Ti₂TaPd₃Ge₃ (space group #38) by DFT (PBEsol) -> formation energy -0.7 eV/atom
Mg2SnSiN4 (space group I-4) by DFT (PBEsol) -> elastic constant C13 130.1 GPa, elastic constant C33 184.7 GPa, elastic constant C44 123.2 GPa, Poisson's ratio (Hill average) 0.284, longitudinal speed of sound in a polycrystal 7.686 km/s, transverse speed of sound in a polycrystal 4.222 km/s
Ti₆In₂N (space group #225) by rev-vdW-DF2 -> density of states within about 0.2 eV of the Fermi level 1.476 states/eV per atom
Li2GeS3 (space group Imm2) by BLYP -> bulk modulus 32 GPa
powellite (CaMoO₄), +1.5% uniaxial strain along [110] by DFT (PBEsol) (remark: without LO-TO splitting) -> highest zone-center phonon 877 cm-1 [experiment: unstrained CaMoO4 (I41/a): highest zone-centre phonon = 879 cm⁻¹ (spontaneous Raman)]
CsKPbF₆ (space group #156) by DFT-LDA -> formation energy -2.6 eV/atom
LaLiSTe (space group #166) by r2SCAN meta-GGA (remark: without LO-TO splitting) -> highest zone-center phonon 312 cm-1
Nb₃N (space group #187) by DFT (PBEsol) -> formation energy -0.5 eV/atom